Simulation summary

Compound, Symmetry, Case, Method, Remark, Result, experiment
trigonal mercuric sulfide, No. 156, -, PET-MAD-S 1.6 (machine-learned potential), -, atomic volume 26.1 Å^3/atom, HgS (F-43m): volume = 25.05 Å³/atom (diffraction)
tetragonal Ba2MgF6, No. 139, -, PBEsol, -, arithmetic mean of the Voigt and Reuss shear moduli 34.12 GPa; modulus of elasticity (Hill average) 87.06 GPa; c11 132.3 GPa; c12 33.18 GPa; c13 44.36 GPa, -
orthorhombic Cu3In2Bi, No. 38, at a pressure of 2.5 GPa, PET-MAD-S 1.6 (machine-learned potential), -, atomic volume 18.7 Å^3/atom, -
rhombohedral BaLa2Co, No. 166, -, vdW-DF-cx, -, formation energy 0.04 eV per atom, -
orthorhombic Pb2CdS2Se, No. 44, -, TASK, -, directional harmonic mean hole mass ⟨1/m_h*⟩⁻¹ 0.303 mₑ, -
tetragonal Ti5Mo4Ir, No. 123, -, HISS, -, N(E) within ~0.2 eV of E_F 1.041 states/eV per atom, -
trigonal Hf4ZrS9Te, No. 156, +1% biaxial (0001) strain at constant perpendicular cell length, r²SCAN+D3(BJ), -, N(E) within ~0.4 eV of E_F 0.186 states/eV per atom; E(ε) − E(0) 2.018 meV atom⁻¹; mean biaxial stress (tension positive) 1.565 GPa, -
monoclinic Sb2Ga2Se3Te3, No. 10, -, rev-vdW-DF2, -, formation energy -0.20 eV per atom, -
tetragonal IrAl8, No. 139, at a pressure of 20 GPa, r2SCAN, -, volumetric change -11.98 %, -
orthorhombic InSbSTe2, No. 44, -, HSE06, -, calculated energy band gap 0.00 eV, -
tetragonal NpOSe, No. 129, "ε_[100] = +0.8%, uniaxial", PBEsol, doubtful, N(E) within ~0.2 eV of E_F 2.018 states/eV per atom; spin polarization ratio near the Fermi energy 99.68 %, -
MoSeTe, P-3m1, -, r²SCAN+D3(BJ), -, crystallographic density D_x 7.340 g/cm3; mean nearest-neighbour (NN) spacing 2.625 Å; unit cell dimension a 3.414 Å; c-axis length 27.12 Å; min. NN distance for Mo 2.552 Å, -
Hf3NbO8, Cmmm, -2% uniaxial strain along [001], r2SCAN, -, longest Nb–neighbour distance in the first coordination sphere 2.185 Å; mean lateral strain ε_lat 0.787 %, -
triclinic C14H12O8S4, No. 2, "ε_[001] = +0.5%, uniaxial", r²SCAN+D3(BJ), doubtful, average electron effective mass 3.15 mₑ, -
monoclinic Sc2CuC2, No. 12, "ε_[001] = -3%, uniaxial", r2SCAN, -, atomic volume 13.6 Å^3/atom, -
tetragonal ScAgCu2F8, No. 82, +3.6% (001) biaxial strain, PBE0, -, magnetic moment 0.17 μB/atom, -